Simulation summary

At the DFT (r2SCAN) level, LuGd7O12 (space group I2_12_12_1, #24) shows a pressure shift rate of the highest-frequency vibrational mode of 5.3 cm-1/GPa, a mode Grüneisen parameter γ of the highest optical phonon of 1.32, a lowest mode Grüneisen parameter γi, excluding modes below 50 cm-1 of -1.1 and a B0 of 144 GPa.

At the DFT (r2SCAN) level, WGd6O12 (space group R-3, #148) shows a pressure shift rate of the highest-frequency vibrational mode of 4.5 cm-1/GPa, a mode Grüneisen parameter γ of the highest optical phonon of 0.87, a lowest mode Grüneisen parameter γi, excluding modes below 50 cm-1 of 0.72 and a B0 of 150 GPa.

According to DFT (r2SCAN), PrRhSn (space group P-62m) has a pressure shift rate of the highest-frequency vibrational mode of 3.8 cm-1/GPa, a mode Grüneisen parameter γ of the highest optical phonon of 2.09, a lowest mode Grüneisen parameter γi, excluding modes below 50 cm-1 of 1.4 and a B0 of 105 GPa.

At the DFT (r2SCAN) level, ScBi3O6 (space group R-3, #148) shows a pressure shift rate of the highest-frequency vibrational mode of 3.1 cm-1/GPa, a mode Grüneisen parameter γ of the highest optical phonon of 0.37, a lowest mode Grüneisen parameter γi, excluding modes below 50 cm-1 of -0.7 and a B0 of 75 GPa.

At the r2SCAN+rVV10 level, Pd2Te3 (space group P-3m1, #164) shows a pressure shift rate of the highest-frequency vibrational mode of 2.5 cm-1/GPa, a mode Grüneisen parameter γ of the highest optical phonon of 1.05, a lowest mode Grüneisen parameter γi, excluding modes below 50 cm-1 of 0.8 and a B0 of 73 GPa.

At the DFT (r2SCAN) level, spinel Cr2ZnSe4 shows a pressure shift rate of the highest-frequency vibrational mode of 5.2 cm-1/GPa, a mode Grüneisen parameter γ of the highest optical phonon of 1.37, a lowest mode Grüneisen parameter γi, excluding modes below 50 cm-1 of -0.1 and a B0 of 78 GPa. Measurements on Cr2ZnSe4 (Fd-3m) find a bulk modulus of 74.2 GPa (powder, 300 K, synchrotron XRD in diamond anvil cell).

According to r2SCAN+U, schafarzikite-type NiSb2O4 has a pressure shift rate of the highest-frequency vibrational mode of 6.3 cm-1/GPa, a mode Grüneisen parameter γ of the highest optical phonon of 0.55, a lowest mode Grüneisen parameter γi, excluding modes below 50 cm-1 of -3.4 and a B0 of 64 GPa.

According to DFT (r2SCAN), MgAl2Si2 (space group P-3m1) has a pressure shift rate of the highest-frequency vibrational mode of 5.6 cm-1/GPa, a mode Grüneisen parameter γ of the highest optical phonon of 0.98, a lowest mode Grüneisen parameter γi, excluding modes below 50 cm-1 of 0.88 and a B0 of 68 GPa.

According to DFT (r2SCAN), V3GeN (space group Cmcm) has a pressure shift rate of the highest-frequency vibrational mode of 2.4 cm-1/GPa, a mode Grüneisen parameter γ of the highest optical phonon of 0.74 and a B0 of 206 GPa.

At the DFT (r2SCAN) level, Sr3Ga3Ge2NbO14 (space group P321, #150) shows a pressure shift rate of the highest-frequency vibrational mode of 4.8 cm-1/GPa, a mode Grüneisen parameter γ of the highest optical phonon of 0.58, a lowest mode Grüneisen parameter γi, excluding modes below 50 cm-1 of -1.0 and a B0 of 100 GPa.

At the r2SCAN+rVV10 level, HgP2 (space group R3m, #160) shows a pressure shift rate of the highest-frequency vibrational mode of 4.0 cm-1/GPa, a mode Grüneisen parameter γ of the highest optical phonon of 0.21, a lowest mode Grüneisen parameter γi, excluding modes below 50 cm-1 of 0.21 and a B0 of 28 GPa.

According to DFT (r2SCAN), GaBiO3 (space group P4mm, #99) has a pressure shift rate of the highest-frequency vibrational mode of 3.5 cm-1/GPa, a mode Grüneisen parameter γ of the highest optical phonon of 0.58, a lowest mode Grüneisen parameter γi, excluding modes below 50 cm-1 of 0.22 and a B0 of 108 GPa.